Simulation summary

compound, space group, method, cell length c [Å], expt.
TiAu2, I4/mmm, DFT-PBEsol, 8.462, c = 8.514 Å
D024 ZrPd3, -, DFT-PBE, 9.344, "a = 5.612, c = 9.235 Å (DO24)"
MnGeP2, I-42d, DFT-PBEsol, 10.374, -
ScSI, Pmmn, DFT-PBE, 10.067, -
tetragonal BaTiO3, -, DFT-r2SCAN, 4.114, "a = 3.992, c = 4.036 Å (tetragonal, bulk)"
hexagonal perovskite Ba5Ta4O15, -, DFT-r2SCAN, 11.854, "a = 5.789, c = 11.82 Å (298 K, powder X-ray diffraction)"
defect chalcopyrite HgGa2Se4, -, DFT-r2SCAN, 10.845, "a = 5.715, c = 10.78 Å (defect chalcopyrite, 298 K)"
chalcopyrite TlCuSe2, -, DFT-PBE, 12.007, "a = 5.844, c = 11.65 Å (chalcopyrite, L.T., 298 K)"
C14 HfAl2, P63/mmc, DFT-PBEsol, 8.630, "a = 5.25, c = 8.68 Å"
tetragonal KBH4, -, DFT-r2SCAN, 6.556, "a = 4.684, c = 6.571 Å (diffraction)"
1T-ZrS2, -, DFT-r2SCAN, 6.100, "a = 3.663, c = 5.821 Å (trigonal layered 1T, literature experiment)"
β-SrCN2, R-3m, DFT-r2SCAN, 15.086, "a = 3.973, c = 15.028 Å (293 K, diffraction)"
smithsonite (ZnCO3), R-3c, DFT-PBE, 15.265, "a = 4.656, c = 15.027 Å (smithsonite)"
α-quartz-type GaAsO4, P3121, DFT-r2SCAN, 11.448, "a = 4.986, c = 11.375 Å (α-quartz structure, 173 K, diffraction)"
tetragonal MoSi2, -, DFT-r2SCAN, 7.817, "a = 3.2, c = 7.88 Å (tetragonal)"
Ti2AlN, P63/mmc, DFT-r2SCAN, 13.618, c = 13.61 Å (Cr2AlC type)
1T-FeI2, -, DFT-PBEsol, 6.700, "a = 4.04, c = 6.74 Å (CdI2 type)"
La2O2Te, I4/mmm, DFT-r2SCAN, 13.150, "a = 4.113, c = 13.08 Å (diffraction)"
calcite-type FeBO3, -, DFT-PBE, 14.647, "a = 4.626, c = 14.496 Å (calcite structure)"
TiB, Pnma, DFT-PBE, 4.568, "a = 6.12, b = 3.06, c = 4.56 Å (diffraction, on the paper's own axes)"
YAuGe, P63mc, DFT-r2SCAN, 7.412, "a = 4.406, c = 7.301 Å (single crystal, 295 K, single-crystal X-ray diffraction)"
γ-TiAl, -, DFT-r2SCAN, 4.076, "TiAl (tetragonal P4/mmm): a = 2.826, c = 4.074 Å (phase in multiphase Dy-doped Ti-Al alloy, XRD Rietveld refinement)"
Ti2Ga, P63/mmc, DFT-PBEsol, 5.384, "a = 4.51, c = 5.5 Å (B8_2)"